Formula	Space group	Case	Method	Remark	Result	lab value
HfSn2S2Se4	P3m1, No. 156	-	r2SCAN+D3(BJ)	-	volume 24.9 Å³/atom	-
GaTaO4	P-421m, No. 113	-	hybrid DFT (HSE06)	-	calculated band gap 4.07 eV	GaTaO4 (P2/c): band gap = 4.61 eV (powder, diffuse reflectance)
Pt3AgCd2	P4/mmm, No. 123	-	GAM	-	reflectance at 589 nm 59.33 %; refractive index at 589 nm 2.239; extinction coefficient at 589 nm 3.396; refractive index at 193 nm 1.227; extinction coefficient at 193 nm 1.520	-
ordered Sn0.5Ge0.5	C2/m, No. 12	-	DFT-LDA	-	density of states within about 0.2 eV of the Fermi level 0.442 states/eV per atom	-
Sr2Zn3Ga4Pb	P-4m2, No. 115	+1.6% [110] uniaxial strain	DFT (r2SCAN)	-	volume 22.1 Å³/atom	-
CuNbO3	P21/c, No. 14	(001) biaxial strain, ε = -2%	GW (G₀W₀@r2SCAN)	-	calculated smallest direct gap 1.341 eV; median energy of the optical transitions 5.193 eV	unstrained CuNbO3 (C2/m): smallest direct gap = 2.09 eV (powder, diffuse reflectance)
CdMg4S2Se3	Imm2, No. 44	-	r2SCAN+rVV10	doubtful	hole mass (harmonic mean over directions) 0.690 m_e	-
C2H2N6O4	P21/c, No. 14	under 6 GPa pressure	HSE06+D3(BJ)	without LO-TO splitting	highest zone-center phonon 3254 cm-1	-
La3Y2LuO9	P3m1, No. 156	(10-10) biaxial strain, ε = -1.5%	hybrid DFT (HSE06)	-	calculated band gap 4.91 eV	-
SrSiO3	Pm-3m	-	rSCAN	-	electron effective mass 0.33 m_e	-
Li2CdGeSe3Te	Cm, No. 8	-	TPSSh	-	calculated smallest direct gap 1.820 eV	-
K2TaSBr5	I4mm, No. 107	-	DFT-LDA	doubtful: it includes the strain energy of another functional's geometry	formation energy -1.51 eV/atom	-
VO2(R)	-	under uniaxial strain of +3% in the [110] direction, other dimensions fixed	MACE-MPA-0 (machine-learned potential)	-	energy relative to the unstrained cell 9.778 meV/atom; uniaxial stress, positive in tension 9.052 GPa	-
Pd	Fm-3m	-0.75% biaxial strain in the (111) plane	vdW-DF3-opt1	-	density of states within about 0.2 eV of the Fermi level 2.262 states/eV per atom; mean Fermi velocity 2.886 10⁵ m/s	-
Hf5Bi4	I4/m, No. 87	-	r2SCAN+rVV10	-	density of states within about 0.2 eV of the Fermi level 0.941 states/eV per atom	-
TaPCl	Cm, No. 8	-	vdW-DF-C09	-	volume 18.6 Å³/atom	-
I3F	Cmc21, No. 36	-	HSE06+D3	-	volume 39.0 Å³/atom	-
Sc3CuO	Cmcm	+2% uniaxial strain along [100]	OFR2	-	density of states within about 0.2 eV of the Fermi level 0.880 states/eV per atom	-
C14H6Mn2O6	P-1, No. 2	-	PET-OMAD-S+D3(BJ) (machine-learned potential)	-	volume 11.6 Å³/atom	volume = 12.14 Å³/atom (150 K, diffraction)
MgCu5O6	P4mm, No. 99	under 3 GPa pressure	r2SCAN+rVV10	-	density 5.536 g/cm³; mean distance to the nearest neighbour 1.925 Å; mean distance from the Cu site to its 4 nearest neighbours 1.925 Å	-
C8H7BrO2	P-1, No. 2	-	HSE06+D3(BJ)	-	calculated smallest direct gap 3.503 eV	-
InPbSb	R3m	-	DFT (r2SCAN)	-	density of states within about 0.2 eV of the Fermi level 0.370 states/eV per atom	-
CoPt2Cu2	P-3m1	+2.4% uniaxial strain along [0001]	DFT (PBEsol)	-	volume 13.1 Å³/atom	-
MgSnSe2	C2/m, No. 12	-	PET-OMat-S (machine-learned potential)	-	volume 24.6 Å³/atom	-